[DFT-PBE] LiSbO2 in Pmma, no. 51, +2% (001) biaxial strain (remark: doubtful): energy relative to the unstrained cell = 5.712 meV/atom
[HSEsol] NaICl2 in R-3m, no. 166: calculated smallest direct gap = 3.407 eV
[rev-vdW-DF2] ScB3N4 in C2/m, no. 12: volume = 9 Å³ per atom
[MACE-MPA-0 (machine-learned potential)] InGa2AlO6 in R3, no. 146: shear modulus (Hill average) = 83.64 GPa, Young's modulus (Hill average) = 217.8 GPa, elastic constant C11 = 335.5 GPa, elastic constant C12 = 155.1 GPa, elastic constant C13 = 103.8 GPa, elastic constant C33 = 275.9 GPa
[revTPSS] NbVP2 in Imm2, no. 44, -4.5% biaxial (001) strain at constant perpendicular cell length: density of states within about 0.2 eV of the Fermi level = 0.244 states/eV per atom, mean Fermi velocity = 3.003 10⁵ m/s
[DFT-PBE] HfTaC2 in Cm, no. 8, -3% biaxial (001) strain at constant perpendicular cell length: density of states within about 0.4 eV of the Fermi level = 0.249 states/eV per atom, energy relative to the unstrained cell = 52.07 meV/atom, mean in-plane stress, positive in tension = -25.29 GPa
[DFT-r2SCAN] Hf5TiN6 in P2/m: volume = 11 Å³ per atom
[DFT-PBEsol] vacancy-ordered double perovskite cesium hexabromopalladate in Fm-3m, no. 225 (remark: doubtful): hole mass (harmonic mean over directions) = 1.181 m_e
[MACE-MPA-0 (machine-learned potential)] Sc3AlO6 in Cm, no. 8: lowest optical phonon at the zone centre (negative if imaginary) = -59.16 cm⁻¹
[DFT-PBE] As2Se3, sheet: lattice constant a = 3.775 Å, lattice constant b = 9.707 Å, mean distance to the nearest neighbour = 2.520 Å, height between the outermost atoms = 5.784 Å, shortest distance from Se to its first shell of neighbours = 2.435 Å, longest distance from Se to its first shell of neighbours = 2.830 Å
[DFT-PBE] ZrTi2VC4 in Pmmm, -3.6% biaxial strain in the (001) plane: longest distance from Ti to its first shell of neighbours = 2.224 Å, strain normal to the (001) plane = 2.116 %
[PET-OMat-S (machine-learned potential)] CdF2, sheet, +3.2% uniaxial strain along a shortest lattice vector, other dimensions held: energy relative to the unstrained cell = 4.722 meV/atom, uniaxial stress, positive in tension = 1.281 N/m
[DFT-PBE] FeCo9 in P-6m2, no. 187, +4.5% axial strain in the [1-100] direction: density of states within about 0.2 eV of the Fermi level = 0.969 states/eV per atom, spin polarisation near the Fermi level = -65.44 %, largest spin moment on one atom = 2.459 μB, energy relative to the unstrained cell = 12.89 meV/atom, uniaxial stress, positive in tension = 8.643 GPa
[PBEsol+D3(BJ)] CaLa2SnO6 in R-3, at 3 GPa: calculated smallest direct gap = 4.492 eV
[MACE-MPA-0 (machine-learned potential)] Ru2FeNi in C2/m, no. 12, +2.4% biaxial (001) strain at constant perpendicular cell length: energy relative to the unstrained cell = 20.11 meV/atom, mean in-plane stress, positive in tension = 9.947 GPa
[DFT-PBEsol] cadmium(II) iodide, sheet, in-plane ε_xx = ε_yy = -3%: ionization potential = 6.0 eV
[DFT-PBEsol] Ru2AlNi in P2/m, no. 10, under an applied pressure of 5 GPa: density of states within about 0.2 eV of the Fermi level = 1.103 states/eV per atom, mean Fermi velocity = 2.816 10⁵ m/s
[DFT (LDA)] GaGeSbSe4 in I-4m2, at 6 GPa: lattice constant a = 5.351 Å, lattice constant c = 10.29 Å, density = 6.534 g/cm³, mean distance to the nearest neighbour = 2.602 Å, shortest distance from Ge to its first shell of neighbours = 2.634 Å, longest distance from Ge to its first shell of neighbours = 2.681 Å
[r2SCAN+rVV10] LiZrPt2 in Fm-3m, no. 225, under an applied pressure of 2 GPa: density of states within about 0.2 eV of the Fermi level = 0.438 states/eV per atom, mean Fermi velocity = 8.148 10⁵ m/s
[SevenNet-0 (machine-learned potential)] InAlZnO4 in R3m, no. 160, +2% biaxial (0001) strain at constant perpendicular cell length: energy relative to the unstrained cell = 9.990 meV/atom, mean in-plane stress, positive in tension = 6.571 GPa
[SevenNet-l3i5 (machine-learned potential)] Sr2ZrPbO6 in P4/mmm, no. 123: formation energy = -2.4 eV per atom
[DFT (LDA)] ZrSiN2O in Cc: mean electron effective mass = 2.32 electron masses
[PBE0@PBE] Ge2SSe in Pmn21, no. 31, +0.8% (010) biaxial strain: calculated smallest direct gap = 2.339 eV [measured: unstrained Ge2SSe (alloy, Pnma): smallest direct gap 1.38 eV (polarised absorption and photoreflectance)]
[DFT-PBE] wurtzite indium(III) arsenide in P63mc, no. 186, under an applied pressure of 2 GPa: lattice constant a = 4.312 Å, lattice constant c = 7.089 Å, density = 5.520 g/cm³, mean distance to the nearest neighbour = 2.644 Å, shortest distance from As to its first shell of neighbours = 2.644 Å, longest distance from As to its first shell of neighbours = 2.653 Å [measured: InAs (F-43m) at ambient pressure: density 5.66 g/cm³ (given as specific gravity); InAs (wurtzite, P63mc) at ambient pressure: a = 4.274 Å]
[DFT-r2SCAN] Si2GeSn in P3m1, no. 156, under an applied pressure of 1 GPa (remark: without LO-TO splitting): highest zone-center phonon frequency = 464 cm⁻¹
[PBE0@PBE] BeCd2ZnSe4 in Pm, no. 6, +1.5% biaxial (100) strain at constant perpendicular cell length: calculated band gap = 2.5 eV
[DFT-PBEsol] CoNiSi2 in Pmn21, no. 31, +2% (001) biaxial strain (remark: doubtful): longest distance from Co to its first shell of neighbours = 2.734 Å
[DFT-PBEsol] MgCdSeTe in Pmm2, no. 25, in the unit cell of MgZnSeTe (remark: without LO-TO splitting): highest zone-center phonon frequency = 328 cm⁻¹
[GLLB-SC] Li2TaAsO6 in R3, +2.4% biaxial strain in the (0001) plane: mean electron effective mass = 0.64 electron masses
[DFT (LDA)] GeC3O8 in C2, no. 5, +3% uniaxial deformation along [100], cell otherwise fixed: hole mass (harmonic mean over directions) = 1.984 m_e
[revPBE+D3(BJ)] triclinic CaGe2O5, +3% uniaxial deformation along [010], cell otherwise fixed (remark: doubtful): hole mass (harmonic mean over directions) = 2.857 m_e
[DFT-PBE] PbSnS3 in Pnma: calculated smallest direct gap = 1.127 eV [measured: band gap 1.05 eV (orthorhombic)]